DFT results

Formula  Symmetry  Case  Theory  Remark  Calculated energy gap [eV]  measured
CoIn2  Fddd  at 5 GPa  r2SCAN meta-GGA  -  0.00  -
Mg4Pt3Cd  P4/mmm  -  HSE06 hybrid DFT  -  0.00  -
NaMg2InSe4  #40  -  HSE06 hybrid DFT  -  2.05  -
FeSnPb  #46  spins ferromagnetic  DFT-LDA  -  0.00  -
YUBi2  #123  -  PBEsol+SOC  -  0.00  -
Pb6Zn4Se4TeS5  #6  -  HSE06 hybrid DFT  -  1.22  -
NbW2Ge2Si4  Fmm2  -2.25% uniaxial strain along [010]  HSE12+SOC  -  0.00  -
trigonal Cr5S6  -  -  PBEsol+DMFT  not the ground state  0.00  -
Na2YBiTe4  #10  -  r2SCAN meta-GGA  -  1.70  -
In2ZrC  #194  -  HSE06 hybrid DFT  -  0.00  -
PbCd2ZnSe4  Pm  -  r2SCAN50  -  3.33  -
Sn2N3O10  Cm  -  DFT (PBEsol)  -  0.00  -
B4NP2As  #25  -  HSE06+D3(BJ)  -  0.00  -
C7H7IN2S  #2  at 2 GPa  HSE06+D3  -  4.01  -
ZrTi2N3  #139  -1.5% uniaxial strain along [110]  DFT (PBEsol)  -  0.00  -
Ta2AgTe4  #156  -  HSE06 hybrid DFT  -  0.00  -
Ta2TiSi3C6  P3m1  +3% biaxial strain in the (11-20) plane, other dimensions held  DFT (PBEsol)  -  0.00  -
C6H8O2  #15  at 8 GPa  HSE06+D3(BJ)  -  2.97  -
BaCa2NP  #123  at 4.5 GPa  TPSS  -  0.00  -
Sc2TiPd  #123  on the lattice of Sc2ZrPd  r2SCAN meta-GGA  -  0.00  -
SrSnZr2O6  #146  at 4 GPa  M06-2X  -  6.30  -
Au3Cu  #59  +1.6% biaxial strain in the (001) plane  HSE06 hybrid DFT  -  0.00  unstrained Au3Cu (ordered L1_2, Pm-3m): band gap = 0 eV (metallic, no gap)
CuAl2-type AgIn2  -  +1% uniaxial strain along [110]  HSEsol  -  0.00  unstrained AgIn2 (C16, I4/mcm): band gap = 0 eV (a metal, no gap)
IrGe  #14  on the lattice of IrSi  HSE06 hybrid DFT  doubtful  0.23  unstrained IrGe (Pnma): band gap = 0 eV (a metal, no gap)
C10H4N2S2  #2  -  HSE06+D3  -  2.68  -
Mo4AlGeC2  #187  +2.4% biaxial strain in the (10-10) plane  HSE06 hybrid DFT  -  0.00  -
CuTa2O6  P-421m  -  HSE06 hybrid DFT  -  3.19  CuTa2O6 (phase not stated): band gap = 2.4 eV
Ti3MnS6  #148  -  HSE06 hybrid DFT  -  0.00  -
corundum-type indium sulfide  -  +1.5% uniaxial strain along [0001], other dimensions held  r2SCANh  -  1.50  unstrained In2S3 (β, I41/amd): band gap = 2.0 eV (direct)
Pd7Ge3Si  #187  -  HSE06 hybrid DFT  -  0.00  -
HfTaGe  P4/nmm  -  HSE06 hybrid DFT  -  0.00  -
Ti4Mn2Rh4Au2Al3Ga  #42  +3% uniaxial strain along [010]  HSE06 hybrid DFT  -  0.00  -